Computed values

NaScF4 in P-6, #174; PBEsol; volume: 10.6 Å³ per atom; vs measured: NaScF4 (P31): volume = 12.50 Å³/atom (293 K, diffraction)
ordered CdS0.5Se0.5 in P3m1, #156; PBEsol; lowest optical phonon at the zone centre (negative if imaginary): 37.04 cm⁻¹
GeSnO4 in P63mc; r2SCAN; formation energy: -1.50 eV per atom
TiSnS4, sheet; PBE; electron affinity: 6.34 eV
La2Ag4TlCd in P4/mmm, #123, strained +5.4% in shear between [001] and [110]; PET-MAD-S 1.6 (machine-learned potential); energy relative to the unstrained cell: 2.808 meV/atom; shear stress: 0.714 GPa
ordered Mg0.25Zn0.75Te in Amm2, #38; PET-OMat-S (machine-learned potential); volume: 30.8 Å³ per atom
InS in Pnnm, #58, strained +1.5% in shear between [100] and [001]; MACE-MPA-0 (machine-learned potential) (remark: doubtful: it relaxed to a cell whose proportions differ from the given one's by over 8%); energy relative to the unstrained cell: 0.211 meV/atom; shear stress: 0.182 GPa
Hf2TiMoSi4 in Pmmm, #47, under an applied pressure of 4 GPa; PBE; calculated band gap: 0.00 eV
WNbO4 in Cmmm; PBEsol; volume: 11.3 Å³ per atom
Er3Co2Si3 in Cmcm, #63; PBE; volume: 17.7 Å³ per atom
CdHgAsF in P-6m2, #187; revTPSS; density of states within about 0.2 eV of the Fermi level: 0.148 states/eV per atom
GeSi4C5 in Cm, +1.5% biaxial strain in the (100) plane; PET-OMat-S (machine-learned potential); volume: 11.3 Å³ per atom
MnFePt2 in I-4m2, #119, uniaxial [001] strain of -0.5%; LDA (VWN); density of states within about 0.2 eV of the Fermi level: 0.810 states/eV per atom; mean Fermi velocity: 2.873 10⁵ m/s; spin polarisation near the Fermi level: 56.65 %; largest spin moment on one atom: 3.362 μB
Fe5Mo3 in Im-3m; PBEsol (remark: doubtful: it includes the strain energy of another functional's geometry); formation energy: 0.18 eV per atom
ordered WTe0.75S1.25, two-dimensional crystal, strained +1.5% along both in-plane axes; PBE; calculated band gap: 0.00 eV
HfTi4N5 in Immm, at 8 GPa; PBE; volume: 9.8 Å³ per atom
SrPbHfTiO6 in I-4, #82, ε_biax = +2% in the (100) plane, all other strains zero; PBE (remark: doubtful); calculated band gap: 2.49 eV
TmCd in Pm-3m, #221, at the lattice parameters of TmZn; LDA; mean Fermi velocity: 0.730 10⁵ m/s; spin polarisation near the Fermi level: -88.93 %; largest spin moment on one atom: 1.230 μB
HfSnS4 in P3m1, #156, biaxially strained by +1% in the (0001) plane; PBE+D3(BJ); volume: 22.6 Å³ per atom
Sc2In in P63/mmc, #194; PW91 (remark: doubtful: it includes the strain energy of another functional's geometry); formation energy: -0.39 eV per atom
RhAl3 in Pm-3m, +2% uniaxial strain along [111], other dimensions held; PBEsol; density of states within about 0.2 eV of the Fermi level: 0.323 states/eV per atom; mean Fermi velocity: 6.171 10⁵ m/s; energy relative to the unstrained cell: 3.407 meV/atom; uniaxial stress, positive in tension: 3.746 GPa
Pr2CuO4 in I4/mmm, #139; LDA; density: 7.827 g/cm³; mean distance to the nearest neighbour: 2.138 Å; lattice constant a: 3.870 Å; lattice constant c: 11.60 Å; mean distance from the Pr site to its 4 nearest neighbours: 2.291 Å; vs measured: a = 3.962, c = 12.214 Å (diffraction)
ordered Ge0.125Si0.875 in Pm, #6, uniaxial [001] strain of -2.4%; PET-MAD-S 1.6 (machine-learned potential); lowest optical phonon at the zone centre (negative if imaginary): 94.18 cm⁻¹
NiAuIn2 in C2/m, #12; LDA; density of states within about 0.4 eV of the Fermi level: 0.411 states/eV per atom